Simulation summary

PBEsol predicts that TaNbSb2 [C2] has a volume of 21 Å3/atom.
PBEsol predicts that WTeMo2O12 [P4] (-1.5% (100) biaxial strain) has a volume of 13 Å3/atom.
PW91 predicts that Ru3NiGeSi3 [Pm] has a density of electronic states g(E) within roughly 0.2 eV on either side of the Fermi level of 0.417 states/eV per atom.
LDA predicts that MgTe [F-43m] has a volume of 32 Å3/atom. In the lab, MgTe (P63mc) shows a volume of 32.42 Å³/atom (diffraction).
PBE+D3(BJ)-ATM+SOC predicts that TiTa [P-3m1] has a density of electronic states g(E) within roughly 0.2 eV on either side of the Fermi level of 1.427 states/eV per atom and an average band velocity magnitude at E_F of 2.834 10⁵ m/s.
HSE06@PBE predicts that InGa3O6 [R3] (+1.5% strain applied along the [0001] axis) has a theoretical band gap E_g of 3.7 eV. When (In0.25Ga0.75)2O3 (alloy) is measured, the band gap is 4.55 eV (PLD film).
MACE-MPA-0 (machine-learned potential) gives Ba2Hf2Se3Te3 [P-6m2] a stiffness matrix element C11 of 56.45 GPa, a stiffness matrix element C12 of 31.38 GPa, a stiffness matrix element C13 of 18.36 GPa, a stiffness matrix element C33 of 66.70 GPa and a stiffness matrix element C44 of -11.72 GPa.
PBE gives antifluorite Mg2Sn [Fm-3m] a theoretical band gap E_g of 0.0 eV. In the lab, it shows a band gap of 0.33 eV (antifluorite, 0 K).
PET-OMat-S (machine-learned potential) predicts that SnAsGe2 [Pmm2] has a bulk modulus of 62 GPa.
PBE predicts that Pb2HfZrO6 [P4/mmm] (constrained to the Pb2TiZrO6 lattice) has an average nearest-neighbor distance ⟨d_NN⟩ of 2.205 Å and an average nearest-neighbor distance at the 6-coordinate Hf site of 2.040 Å.
PBEsol gives FeCo2Pt [P-6m2] (on the lattice of FeCo2Ni) (remark: doubtful) a density of electronic states g(E) within roughly 0.2 eV on either side of the Fermi level of 1.422 states/eV per atom.
PET-OMat-S (machine-learned potential) predicts that WP [P-6m2] (+3% (0001) biaxial strain) has an E_strained − E_unstrained of 30.09 meV atom⁻¹ and a ⟨σ_∥⟩ (tension positive) of 10.42 GPa.
r²SCAN gives HfZr2TiN4 [C2/m] (+1% strain applied along the [001] axis) an a-axis lattice constant of 10.52 Å, a cell parameter along the b axis of 3.168 Å, a unit cell dimension c of 5.558 Å, a crystal density of 8.466 g/cm^3, an average nearest-neighbor distance ⟨d_NN⟩ of 2.219 Å and a shortest Hf nearest-neighbour distance of 2.217 Å.
r²SCAN gives a nanosheet of PtSe2 a conduction band minimum below the vacuum level of 4.5 eV.
PBE gives Cr2FeSi2P10 [P21/c] a volume of 16 Å3/atom.
AM05 gives BaCuHfO4 [I4mm] a volume of 13 Å3/atom.